Calculated properties

* PdGe in P213, at 5 GPa: optB88-vdW volume 16.1 Å³ per atom [expt.: PdGe (Pnma) at ambient pressure: volume = 15.75 Å³/atom (diffraction)]
* orthorhombic Cs₄Au₂PBi in Amm2, No. 38: GGA-PBEsol volume 38.0 Å³ per atom
* CsIF6 in R-3, +2% biaxial strain in the (10-10) plane: PET-MAD-S 1.6 (machine-learned potential) volume 19.4 Å³ per atom
* Zr3S4Se2 in Cm: r2SCAN+rVV10 volume 23.8 Å³ per atom
* tetragonal HfV₃P₂ in I4mm, No. 107, biaxially strained by +0.75% in the (110) plane: r2SCAN+SOC volume 14.1 Å³ per atom
* fcc Zn: SCAN volume 13.9 Å³ per atom [expt.: Zn (P63/mmc): volume = 15.21 Å³/atom (diffraction)]
* tetragonal In₂AsN in P4/mmm, No. 123: rev-vdW-DF2 volume 18.6 Å³ per atom
* YRh2NiB in P4/mmm, +2% uniaxial strain along [100]: PET-MAD-S 1.6 (machine-learned potential) volume 14.2 Å³ per atom
* tetragonal LiHg₂AlSe₄ in I4̄, No. 82: OFR2 volume 25.5 Å³ per atom
* monoclinic ZrTiAs₂O in C2/m, No. 12: r²SCAN volume 18.5 Å³ per atom
* FeSi-type RuSi, +3% uniaxial deformation along [001]: HSE volume 13.0 Å³ per atom
* monoclinic YAlSi₂O₇ in C2, No. 5: GGA-PBEsol volume 10.9 Å³ per atom
* zinc-blende BeS, biaxially strained by +0.75% in the (110) plane: GGA-PBEsol volume 14.3 Å³ per atom
* CoAlSi in P4/nmm: r2SCAN+rVV10 volume 13.0 Å³ per atom
* tetragonal NaBaAgVSe₄ in I4̄, No. 82: HSE volume 27.9 Å³ per atom
* hexagonal YHBrI in P6₃mc, No. 186, pressure: 2 GPa: DFT-LDA volume 21.4 Å³ per atom